First-principles data

With HSE06@PBE, we obtain for wurtzite GaP in P63mc (+1.5% biaxial strain in the (11-20) plane) a calculated minimum direct energy gap of 2.109 eV. In experiments on GaP (wurtzite, P63mc), the band gap is 2.13 eV (nanostructure, 4 K). Calculations on 4H-SiC in P63mc (+0.75% biaxial strain in the (0001) plane) with TPSS yield a calculated minimum direct energy gap of 3.482 eV. In the lab, unstrained SiC (3C, F-43m) shows a smallest direct gap of 6.0 eV (298 K). Calculations on orthorhombic Ge2NbO6Sc in Amm2, orthorhombic (ε_biax = -3% in the (001) plane) with HSE06 yield a calculated minimum direct energy gap of 4.068 eV. Calculations on defect chalcopyrite CdGa2Se4 in I-4, tetragonal with GLLB-SC yield a calculated minimum direct energy gap of 2.550 eV. In experiments on CdGa2Se4 (I-4), the smallest direct gap is 2.43 eV (direct, optical absorption).